Simulation summary

Formula; Symmetry; Case; Method; Remark; Result; experiment
InScAl4N6; P3m1; -; PBEsol; -; "density 4.101 g/cm³; mean distance to the nearest neighbour 1.923 Å; lattice constant a 3.237 Å; lattice constant c 15.69 Å; mean distance from the Sc site to its 4 nearest neighbours 2.042 Å"; -
ZrTi2VSi4; Pmm2; at 8 GPa; LDA; -; volume 13.9 Å³ per atom; -
TiSiO4; P321; -; revTPSS; -; calculated band gap 3.82 eV; -
MnH2O2; P-3m1; lattice fixed to that of MgH2O2; rev-vdW-DF2; -; bulk modulus 83 GPa; MnH2O2 (P-3m1): bulk modulus 41 GPa (powder, neutron diffraction under pressure)
ordered Ga0.5Al1.5O3; R32; -; MACE-MPA-0+D3(BJ) (machine-learned potential); -; energy of formation -2.96 eV per atom; -
La2YAl3O9; P-3m1; -; PBE; -; elastic Debye temperature 659.3 K; -
Ga5AlP6; P3m1; uniaxial strain ε = +1% along [1-100]; PBEsol; -; hole mass (harmonic mean over directions) 0.256 m_e; -
antifluorite Cu2Te; -; -; PBE; -; "density of states within about 0.2 eV of the Fermi level 0.047 states/eV per atom; elastic constant C11 69.32 GPa; elastic constant C12 70.72 GPa; elastic constant C44 -2.66 GPa"; -
ZrTiPt2Si4; Pm; -0.75% biaxial strain in the (010) plane; PBE; -; "density of states within about 0.2 eV of the Fermi level 0.361 states/eV per atom; energy relative to the unstrained cell 1.184 meV/atom; mean in-plane stress, positive in tension -1.472 GPa"; -
ScAlO3; R3c; at a pressure of 6 GPa; r2SCAN; -; calculated smallest direct gap 5.482 eV; -
Ba2ZrTiO6; Fm-3m; uniaxial strain ε = -3.6% along [001]; PBEsol; -; "energy relative to the unstrained cell 17.18 meV/atom; uniaxial stress, positive in tension -11.71 GPa"; -
LiCaGa2; F-43m; -; PET-MAD-S 1.6 (machine-learned potential); without LO-TO splitting; top optical phonon 292 cm⁻¹; -